Computed values

## AgVO3 in Fd-3m, on the lattice of AgTaO3
GGA-PBE results
calculated band gap E_g: 0.57 eV

## TaZr₃C₄ in P-6m2
DFT-LDA results
calculated band gap E_g: 0.00 eV

## ordered Ga₀.₆₂₅Al₀.₃₇₅N in P3m1
HSE06@PBE results
calculated band gap E_g: 3.88 eV

## VCoB2 in I-4m2, at 7.5 GPa
rev-vdW-DF2 results
calculated band gap E_g: 0.00 eV

## Ag2ZnSnS4 in I-42m
HSE06@PBE results
calculated band gap E_g: 1.30 eV

## Ga₂AlAs₃ in I-4m2, +3% biaxial strain in (001), no Poisson relaxation
PBEsol+D3(BJ) results
calculated band gap E_g: 0.49 eV

## KCrSe₂ in R3m, in the KTiSe₂ lattice
GGA-PBE results
calculated band gap E_g: 0.80 eV

## MgZn₅O₆ in P-4m2, +0.75% uniaxial deformation along [100]
GLLB-SC results
calculated band gap E_g: 2.62 eV

## ordered Sn₀.₅Si₀.₅O₂ in C222₁
optB88-vdW results
calculated band gap E_g: 2.95 eV

## LaAlS3 in I-4m2, on the lattice of LaAlSe3
HSE06 hybrid DFT results
calculated band gap E_g: 0.90 eV

## Ga₇CCl₁₂ in R-3, pressurized to 8 GPa
DFT-LDA results
calculated band gap E_g: 0.00 eV

## monoclinic HfO2 in P21/c
optB88-vdW results
calculated band gap E_g: 4.13 eV
experiment: band gap 5.8 eV (monoclinic)

## ZnIn₂Se₄ in Aem2
HSE06@PBE results
calculated band gap E_g: 1.76 eV
experiment: ZnIn2Se4 (I-4): band gap 1.82 eV

## Ti₂W₃ in Fmmm
PBE+D3(BJ) results
calculated band gap E_g: 0.00 eV

## wurtzite GaSb in P6₃mc
r2SCAN meta-GGA results
calculated band gap E_g: 0.46 eV
experiment: GaSb (P63mc): band gap 0.84 eV (nanostructure, monochromated valence EELS onset)

## Ge₅C in P3m1
r2SCAN meta-GGA results
calculated band gap E_g: 0.00 eV

## Tl₁₂NFBr₈ in P4/m
HSE06@PBE results
calculated band gap E_g: 1.68 eV

## AlBN2 in P-3m1
HSE06 hybrid DFT results
calculated band gap E_g: 3.42 eV

## Zr₆FeTe₂ in P-62m, +2.25% shear deformation between [0001] and [11-20]
LAK results
calculated band gap E_g: 0.00 eV

## NbRu₂Al in P4/mmm, +6.75% shear deformation between [110] and [001]
LDA (VWN) results
calculated band gap E_g: 0.00 eV

## Ba₂ZrSnO₆ in P4/mmm, +2.4% (001) biaxial strain
HSE06@PBE results
calculated band gap E_g: 3.82 eV
experiment: unstrained BaZr0.5Sn0.5O3 (alloy, Pm-3m): band gap 4.2 eV (UV-vis diffuse reflectance at room temperature)

## TaVRu₂ in P4/mmm
GGA-PBEsol results
calculated band gap E_g: 0.00 eV

## W3MoSe6Te2 in P3m1, -0.75% biaxial strain in the (0001) plane
HSE06@PBE results
calculated band gap E_g: 1.00 eV

## MgCdZn₂O₄ in Pm
HSE06@PBE results
calculated band gap E_g: 2.31 eV

## In₃GaAl₄O₁₂ in R3, pressurized to 20 GPa
HSE06 hybrid DFT results
calculated band gap E_g: 4.91 eV

## YAlN₂ in P4/mmm, in the ScAlN₂ lattice
GW (G0W0@PBE) results
calculated band gap E_g: 0.70 eV

## Pb₂ZrHfO₆ in P4/mmm
GGA-PBEsol results
calculated band gap E_g: 2.37 eV

## cubic Cs3Sb in Fm-3m
r2SCAN meta-GGA results
calculated band gap E_g: 1.33 eV
experiment: band gap 1.6 eV (DO3)

## 1T-HfSe₂
vdW-DF-cx results
calculated band gap E_g: 0.44 eV
experiment: band gap 1.13 eV (CdI2 type, indirect, optical absorption)

## SrTiO₃ in P4mm, in the BaTiO₃ lattice
GGA-PBEsol results
calculated band gap E_g: 1.81 eV
experiment: unstrained SrTiO3 (cubic perovskite): band gap 3.25 eV (indirect)

## MgLu₂S₄ in I-42d
HSE06@PBE results
calculated band gap E_g: 3.43 eV

## TiV2NbO8 in Cmm2, +3% shear strain between [001] and [100]
GGA-PBEsol results
calculated band gap E_g: 0.00 eV